{"formula": "alpha-CdSO4", "sg": "Pmn21", "case": "Ga substituting for Cd, 1 in 4", "xc": "PBE", "lattice constant a [Å]": 6.605, "b lattice parameter [Å]": 4.837, "c [Å]": 4.858, "average distance from the impurity site to the 6 nearest atoms [Å]": 2.288, "lattice volume change on a per-atom basis [%]": -0.776}
{"formula": "orthorhombic Mg₆CuSb (magnesium copper antimonide)", "sg": "Amm2, No. 38", "case": "substitutional In on the Mg site (next to 10 Mg and 2 Sb), 4.17% In substitution", "xc": "r2SCAN", "lattice constant a [Å]": 4.921, "b lattice parameter [Å]": 6.206, "c [Å]": 11.15, "average distance from the impurity site to the 12 nearest atoms [Å]": 3.126, "lattice volume change on a per-atom basis [%]": 0.045}
{"formula": "cubic RuCoZnGe (ruthenium cobalt zinc germanide)", "sg": "F4̄3m, No. 216", "xc": "PBEsol", "lattice constant a [Å]": 5.824, "crystallographic density D_x [g/cm^3]": 10.02, "mean nearest-neighbor separation [Å]": 2.522, "shortest interatomic distance [Å]": 2.522}
{"formula": "trigonal ordered Ga₀.₅Al₀.₅P", "sg": "P3m1, No. 156", "xc": "PBEsol", "lattice constant a [Å]": 3.846, "c [Å]": 6.333}
{"formula": "monoclinic Bi₂Te₂Se", "sg": "P2/m, No. 10", "xc": "PBE+D3(BJ)", "lattice constant a [Å]": 7.437, "b lattice parameter [Å]": 4.301, "c [Å]": 10.20, "lattice angle β of the conventional cell [degrees]": 103.2}
{"formula": "rhombohedral Sn₂SbCl", "sg": "R3̄m, No. 166", "xc": "PBE", "lattice constant a [Å]": 4.486, "c [Å]": 21.26}
{"formula": "C14 Laves phase Fe₂Ti", "xc": "LDA", "lattice constant a [Å]": 4.587, "c [Å]": 7.553, "measured": "a = 4.796, c = 7.833 Å (diffraction)"}
{"formula": "orthorhombic Mg₆SiSn₂", "sg": "Immm, No. 71", "xc": "PBEsol", "lattice constant a [Å]": 4.675, "b lattice parameter [Å]": 6.608, "c [Å]": 13.98, "crystallographic density D_x [g/cm^3]": 3.163, "mean nearest-neighbor separation [Å]": 2.796, "shortest interatomic distance [Å]": 2.752}
{"formula": "4H-SiC", "sg": "P63mc", "case": "B substituting for C (site 2 of 2), under -1% of biaxial strain in the (0001) plane, 1 in 16", "xc": "PBE", "lattice constant a [Å]": 3.063, "c [Å]": 10.24, "average distance from the impurity site to the 4 nearest atoms [Å]": 1.940, "lattice volume change on a per-atom basis [%]": 0.905}
{"formula": "orthorhombic GaVS₄ (gallium vanadium sulfide)", "sg": "Cmcm, No. 63", "xc": "PBEsol", "lattice constant a [Å]": 6.828, "b lattice parameter [Å]": 10.01, "c [Å]": 7.094, "crystallographic density D_x [g/cm^3]": 3.410, "mean nearest-neighbor separation [Å]": 2.179, "shortest interatomic distance [Å]": 2.073}
{"formula": "monoclinic Ga₃AlB₂P₆", "sg": "Pm, No. 6", "case": "substitutional C on the P site (site 6 of 6), 8.33% C substitution", "xc": "PBE", "lattice constant a [Å]": 6.365, "b lattice parameter [Å]": 3.524, "c [Å]": 8.963, "average distance from the impurity site to the 4 nearest atoms [Å]": 1.893, "lattice volume change on a per-atom basis [%]": -4.332}
{"formula": "rhombohedral Hf₃TaC₄ (hafnium tantalum carbide)", "sg": "R3̄m, No. 166", "case": "substitutional B on the C site (next to 6 Hf), 1 out of 16", "xc": "PBE", "lattice constant a [Å]": 3.263, "c [Å]": 32.03, "average distance from the impurity site to the 6 nearest atoms [Å]": 2.339, "lattice volume change on a per-atom basis [%]": 0.631}
{"formula": "WMoS4", "sg": "P-3m1", "case": "Fe substituting for Mo, 1 in 8", "xc": "PBE+D3(BJ)", "lattice constant a [Å]": 3.150, "c [Å]": 24.14, "average distance from the impurity site to the 6 nearest atoms [Å]": 2.324, "lattice volume change on a per-atom basis [%]": -0.272}
{"formula": "B2 AlNi", "sg": "Pm3̄m, No. 221", "case": "substitutional Ga on the Al site, 6.25% Ga substitution", "xc": "r2SCAN", "lattice constant a [Å]": 2.864, "average distance from the impurity site to the 8 nearest atoms [Å]": 2.483, "lattice volume change on a per-atom basis [%]": 0.155}
{"formula": "In2PAs", "sg": "Cm", "xc": "PBE", "lattice constant a [Å]": 22.31, "b lattice parameter [Å]": 4.294, "c [Å]": 7.442, "lattice angle β of the conventional cell [degrees]": 109.5}
{"formula": "rhombohedral ordered W₀.₅Mo₀.₅B₂", "sg": "R3m, No. 160", "case": "substitutional Se on the B site (site 2 of 4), 1 out of 16", "xc": "LDA", "lattice constant a [Å]": 3.031, "c [Å]": 21.02, "average distance from the impurity site to the 3 nearest atoms [Å]": 2.121, "lattice volume change on a per-atom basis [%]": 4.652}
{"formula": "monoclinic Al₂Ga₂SiO₈", "sg": "C2/m, No. 12", "xc": "PBEsol", "lattice constant a [Å]": 12.00, "b lattice parameter [Å]": 2.894, "c [Å]": 9.187}